Computed values

Formula  Space group  System  observed  Method  Remark  Result
vanadyl molybdate  P4/n, #85  -  a = 6.608 Å  rev-vdW-DF2  -  lattice parameter along the a axis 6.595 Å; unit-cell parameter c 4.307 Å; theoretical density 4.023 g cm⁻³; average nearest-neighbor distance ⟨d_NN⟩ 1.735 Å; minimum distance from V to its nearest neighbors 1.618 Å; longest center-to-vertex distance in the V coordination polyhedron 1.618 Å
ordered Hf0.75Zr0.25Se2  C2/m, #12  -  -  PBE+D3(BJ)  -  cell volume per atom 24.2 A^3/atom
Pt3Te2  -  sheet  -  PBEsol+SOC  doubtful  DOS near E_F (about ±0.2 eV) 0.379 states/eV per atom
AlGa3N4  Cc  -  -  PET-OMAD-S (machine-learned potential)  -  E_rel (reference: Cm ordering, 42% unlike pairs) -0.376 meV per atom
PdPtCo2O4  C2/m, #12  ε_[001] = +2%, uniaxial  -  PET-OMat-S (machine-learned potential)  -  cell volume per atom 10.6 A^3/atom
ordered Sn1.5Ge0.5C  Pm, #6  -  -  PET-OMat-S (machine-learned potential)  -  lowest zone-centre optic mode frequency (negative when imaginary) 43.48 1/cm
hafnium germanate  P-4m2, #115  -  HfGeO4 (I41/a): volume 10.34 Å³/atom (diffraction)  GGA-PBEsol  -  cell volume per atom 10.4 A^3/atom
Heusler TiFe2Sn  -  -  -  GGA-PBEsol  -  lowest zone-centre optic mode frequency (negative when imaginary) 236.2 1/cm
InAlPSb  Pmm2  -  -  PET-OMAD-S (machine-learned potential)  -  cell volume per atom 26.9 A^3/atom
Rb4Cu3FeF12  Amm2, #38  -  -  PBE+U  -  cell volume per atom 15.2 A^3/atom
Cu6MnO8  R-3m, #166  with the lattice vectors of Ni6MnO8  -  GGA-PBE  -  average nearest-neighbor distance ⟨d_NN⟩ 1.946 Å; average distance from the Cu site to its 6 nearest neighbors 2.089 Å
SnZnO2  P4mm, #99  -  -  HSE06@PBE  -  computed E_g (direct) 2.500 eV
Cr2MnB2  P4/mbm, #127  -  -  GGA-PBEsol  not the ground state  magnetic moment per atom 0.18 Bohr magnetons per atom
tungsten silicide  Fm-3m, #225  -  -  GGA-PBEsol  -  mean magnitude of the group velocity on the Fermi surface 4.849 10⁵ m/s
ScTeCl  -  sheet, +2.4% uniaxial strain in its plane, at right angles to a shortest lattice vector  -  HSE06 hybrid DFT  -  computed E_g (direct) 3.174 eV
monoclinic potassium hexabromostannate(IV)  -  ε_biax = -1% in the (001) plane  -  vdW-DF-C09  -  computed band gap 1.70 eV
Cu2FeSnSe4  I-42m  -1.5% uniaxial strain along [110]  -  GGA-PBEsol  -  cell volume per atom 22.2 A^3/atom
ZrSnS2Se2  P-3m1  -  -  PBE+D3(BJ)  -  cell volume per atom 23.7 A^3/atom
Ru2RhNi  P2/m, #10  with the lattice vectors of Ru2CoNi  -  WC  -  DOS near E_F (about ±0.2 eV) 1.682 states/eV per atom; mean magnitude of the group velocity on the Fermi surface 2.272 10⁵ m/s
zinc-blende CdS  F-43m  +1.5% biaxial strain in the (111) plane  unstrained CdS (hawleyite, F-43m): refractive index 2.5 (at 589 nm); unstrained CdS (zincblende, F-43m): electronic permittivity 5.27  GGA-PBE  doubtful  ε_∞ (isotropic average) 6.445; directionally averaged long-wavelength refractive index 2.539
tin(IV) nitride  I-43d, #220  -  -  r2SCAN meta-GGA  -  effective mass of electrons 0.10 m_e
ordered W0.5Mo0.5Ru3  P-6m2, #187  -  -  PW91  -  DOS near E_F (about ±0.2 eV) 1.001 states/eV per atom
HfZrAlN3  P3m1  -  -  DFT-LDA  doubtful: it includes the strain energy of another functional's geometry  heat of formation -1.84 eV/atom
NbO2  I41/amd  -  -  DFT-LDA  -  DOS near E_F (about ±0.2 eV) 0.239 states/eV per atom